[DFT (PBEsol)] CsPbBr₃ (Amm2): a = 5.953 Å, unit-cell parameter b = 11.48 Å, c lattice constant = 11.48 Å, calculated density = 4.910 g cm⁻³, average nearest-neighbor distance = 3.104 Å, smallest first-neighbour distance of bromine = 2.963 Å [experimental value: CsPbBr3 (orthorhombic, Pnma): density 4.86 g/cm³]
[DFT (PBE)] ordered InCl₀.₅Br₀.₅ (P4/mmm): E_f = -0.7 eV per atom
[PBE+D3(BJ)] ZrS₂ (P3̄m1): cell volume per atom = 22 Å^3/atom
[DFT (PBE)] MgSiP₂ (Pna2₁): a = 6.613 Å, unit-cell parameter b = 8.083 Å, c lattice constant = 6.379 Å, calculated density = 2.227 g cm⁻³, average nearest-neighbor distance = 2.327 Å [experimental value: MgSiP2 (chalcopyrite, I-42d): density 2.29 g/cm³ (from lattice constants)]
[DFT (PBE)] Nb2ZrO6 (Immm), -2.25% biaxial strain in the (001) plane, other dimensions held (remark: doubtful): energy difference ΔE with respect to the unstrained lattice = 20.38 meV/atom
[r2SCAN meta-GGA] Ga₅InP₆ (P3m1), constrained to the Ga₅InAs₆ lattice: computed smallest direct gap = 0.899 eV
[r2SCAN meta-GGA] TaGaAs (C2): N(E) within ~0.2 eV of EF = 0.396 states/eV per atom
[PET-OMAD-S (machine-learned potential)] Ga₃PSb₂ (P3m1), +1% uniaxial deformation along [112̄0]: cell volume per atom = 26 Å^3/atom
[DFT (PBEsol)] RhCo (P3m1), +2.4% biaxial strain in the (0001) plane, other dimensions held: net spin moment = 0.9 Bohr magnetons per atom
[EAM (force field)] Fe₂PtPdNi₈ (Pm): softest optical mode frequency at q = 0 (negative if unstable) = 65.99 1/cm
[r2SCAN meta-GGA] TiN (Fm-3m), on the lattice of ZrN: elastic tensor component C44 = 134.6 GPa
[r2SCAN meta-GGA] Hf₃CN₂ (C2/m): a = 16.72 Å, unit-cell parameter b = 3.220 Å, c lattice constant = 5.581 Å, calculated density = 13.49 g cm⁻³, average nearest-neighbor distance = 2.259 Å, β angle of the conventional unit cell = 109.5 degrees
[SevenNet-0 (machine-learned potential)] CuBO₂ (P2₁/c): E_f = -1.6 eV per atom
[DFT (PBEsol)] Pt3Se4Te2, sheet: N(E) within ~0.2 eV of EF = 0.270 states/eV per atom
[rSCAN] Be (P6₃/mmc): cell volume per atom = 8 Å^3/atom [experimental value: volume 8.11 Å³/atom (diffraction)]
[DFT (PBE)] ordered Si₂.₅Ge₀.₅C₂ (I4̄), -1% isotropic strain within the (001) plane (remark: without LO-TO splitting): highest Γ-point phonon frequency = 769 1/cm
[r2SCAN meta-GGA] Co2HfSi2 (I4/mmm), -1.6% biaxial strain in the (001) plane: N(E) within ~0.2 eV of EF = 0.388 states/eV per atom
[DFT (PBEsol)] Li₂TaSbO₆ (R3), +2.4% equibiaxial strain in (112̄0), other strain components zero: average nearest-neighbor distance = 1.988 Å, smallest first-neighbour distance of oxygen = 1.963 Å, maximum distance from O to its first-shell neighbors = 2.099 Å
[PBEsol0] Tl₃SbTe₃ (R3m): computed smallest direct gap = 1.643 eV
[DFT (PBEsol)] Pt₃NiSi₄ (P2₁/m): N(E) within ~0.4 eV of EF = 0.263 states/eV per atom
[PBE+D3(BJ)] Nb₂WMoSe₈ (Imm2), -4.5% equibiaxial strain in (010), other strain components zero: energy difference ΔE with respect to the unstrained lattice = 61.35 meV/atom, half-trace of the in-plane stress tensor (compression negative) = -11.36 GPa
[PBE0@PBE] MoTe₂, isolated sheet, uniaxial strain of +1.2% parallel to the shortest primitive vector: ionisation energy = 5.4 eV
[DFT (PBEsol)] SnZn₃O₄ (P3m1): cell volume per atom = 13 Å^3/atom
[DFT (PBEsol)] CuNi₄FeS₈ (F4̄3m), +1% uniaxial deformation along [111]: N(E) within ~0.4 eV of EF = 0.584 states/eV per atom, energy difference ΔE with respect to the unstrained lattice = 0.519 meV/atom, uniaxial stress σ (positive in tension) = 1.152 GPa